First-principles data

[DFT-PBEsol] fluorite-type CoSi2: volume = 12.5 Å³/atom; vs measured: volume = 12.87 Å³/atom (diffraction)
[DFT-PBEsol] BaSrHf2O6 in No. 123, -1% uniaxial strain along [001]: volume = 14.0 Å³/atom
[r²SCAN+D3(BJ)] NbVWS8 in Cm, at 3 GPa: volume = 24.5 Å³/atom
[SevenNet-l3i5 (machine-learned potential)] KRb3Ni2O4 in No. 38, -2.4% biaxial strain in the (001) plane: volume = 22.1 Å³/atom
[PBE+D3(BJ)] Ge3Si3N8 in No. 166, +1.5% biaxial strain in the (0001) plane: volume = 9.4 Å³/atom
[MACE-MPA-0 (machine-learned potential)] NbVN2 in No. 25: volume = 10.0 Å³/atom
[PBE+D3(BJ)] CuSe in No. 194, started as NiAs type: volume = 16.5 Å³/atom
[DFT-PBE] InCuAl2O4 in No. 187: volume = 11.2 Å³/atom